## orthorhombic Cs1 F5 Fe1 Pt1 in Imma
r2SCAN results
largest on-site spin moment: 3.720 Bohr magnetons

## rhombohedral Ge3 Si12 Sn1 in R3m, under biaxial strain of -1.5% in the (0001) plane
r2SCAN results
atomic volume: 20.9 Å³ per atom

## trigonal Cr2 N3 Zr1 in P$\bar{3}$m1
PET-OMat-S (machine-learned potential) results
heat of formation: -0.85 eV atom⁻¹

## monoclinic Ag1 Cu2 Pt1 in P2
PBE results
calculated bandgap energy: 0.00 eV

## WTe2, sheet
PBE results
calculated bandgap energy: 1.04 eV

## sphalerite (zinc sulfide), under biaxial strain of +1.5% in the (001) plane
PBEsol results
strain energy: 2.475 meV per atom
mean in-plane normal stress in the tension-positive convention: 1.322 GPa

## CrMoN2 in Cc
LDA results
remark: doubtful
heat of formation: -0.88 eV atom⁻¹

## forsterite (magnesium orthosilicate), pressure: 4.5 GPa
PBEsol results
atomic volume: 10.0 Å³ per atom
observed: Mg2SiO4 (Pnma) at ambient pressure: volume 10.34 Å³/atom (diffraction)

## hexagonal C2 Nb1 Ta1 in P$\bar{6}$m2
vdW-DF2 results
density of states within about 0.2 eV of the Fermi energy: 0.835 states/eV per atom

## monoclinic Hf1 O8 Zr3 in Pm, (001) plane strained biaxially by +2.4%, remaining dimensions unchanged
MACE-MPA-0+D3(BJ) (machine-learned potential) results
strain energy: 15.61 meV per atom
mean in-plane normal stress in the tension-positive convention: 8.169 GPa

## TaWMo2N4 in P3m1
PET-OMat-S (machine-learned potential) results
elastic modulus C$_{44}$: 268.2 GPa
VRH Poisson's ratio: 0.244
longitudinal acoustic velocity (polycrystalline average): 7.123 km/s
polycrystalline shear wave velocity: 4.145 km/s
Debye temperature Θ$_{D}$ from the average sound velocity: 629.2 K

## tetragonal Cu1 Pt1 in P4/mmm, pressure: 3 GPa
MEAM (force field) results
wavenumber of the lowest-lying optical phonon at the Brillouin zone centre (negative if imaginary): 156.4 cm⁻¹

## Hf3VB4 in Pm
PBEsol results
density of states within about 0.2 eV of the Fermi energy: 0.472 states/eV per atom

## Cl1 Ge4 H4 N1, isolated sheet
PBEsol results
calculated bandgap energy: 1.35 eV

## monoclinic Hf3 Mo1 N6 Ti2 in C2/m
r2SCAN results
heat of formation: -1.71 eV atom⁻¹

## tetragonal Hf1 O6 Sr2 Ta1 in I4/m
MACE-MPA-0 (machine-learned potential) results
heat of formation: -3.27 eV atom⁻¹

## L12 ScIn$_{3}$
vdW-DF-C09 results
density of states within about 0.2 eV of the Fermi energy: 0.510 states/eV per atom
mean Fermi speed: 5.818 10⁵ m/s

## trigonal Ge3 Si1 in P3m1
r2SCAN results
calculated bandgap energy: 0.32 eV

## In3GaSe3S in P3m1
PET-OMAD-S+D3(BJ) (machine-learned potential) results
bulk elastic modulus: 37 GPa

## NaTlZn2F6 in Pmm2, at 5 GPa
SCAN results
calculated lowest direct bandgap: 4.788 eV

## MnFe7 in Cmmm
MEAM (force field) results
isotropic shear modulus μ (Hill approximation): 81.43 GPa
Hill-averaged Young's modulus: 210.5 GPa

## IrSnO4 in Cmmm, +2% biaxial strain in the (100) plane
PBE results
density of states within about 0.2 eV of the Fermi energy: 0.471 states/eV per atom
degree of spin polarisation around E$_{F}$: -10.90 %
largest on-site spin moment: 0.331 Bohr magnetons
strain energy: 14.03 meV per atom
mean in-plane normal stress in the tension-positive convention: 9.338 GPa

## alpha-quartz GeO2 in P3121
HSE06@PBE results
calculated lowest direct bandgap: 5.133 eV
observed: band gap 6.6 eV (hexagonal, quartz type)

## monoclinic Ni3 Pd1 Si4 in Pm, under uniaxial strain of +1.2% in the [001] direction
PBEsol results
atomic volume: 12.6 Å³ per atom